DFT results

Crystal  Symmetry  System  Method  Remark  Result  lab value
K3AuSe2  R-3c  -  DFT-HSE06  -  theoretical band gap 3.1 eV  -
HfSiO4  I41/amd  +2% biaxial strain in the (110) plane  DFT-HSE06  -  volume 11 Å³/atom  unstrained HfSiO4 (I41/amd): volume 10.73 Å³/atom (diffraction)
barium calcium tantalate  No. 164  strained +4.5% in shear between [1-100] and [11-20]  DFT-PBEsol  -  theoretical smallest direct gap 3.400 eV  -
tellurium  No. 148  external pressure of 1 GPa  DFT-HSE06  -  theoretical smallest direct gap 1.245 eV  Te (P3121) at ambient pressure: band gap 0.33 eV (298 K)
Sr6AuN  C2/m  -  optB86b-vdW  -  density of states within about 0.2 eV of the Fermi level 0.748 states/eV per atom  -
Sn3Pt4Ti4Si  No. 25  -  PET-OMat-S (machine-learned potential)  without LO-TO splitting  highest zone-center phonon frequency 316 cm-1  -
CuC2NH2Br  No. 2  (010) in-plane biaxial strain of -2.4%  HSE06+D3(BJ)  -  lowest optical phonon at the zone centre (negative if imaginary) 44.83 cm⁻¹  -
diyttrium carbide  No. 194  -  DFT-r2SCAN  -  formation energy -0.4 eV/atom  -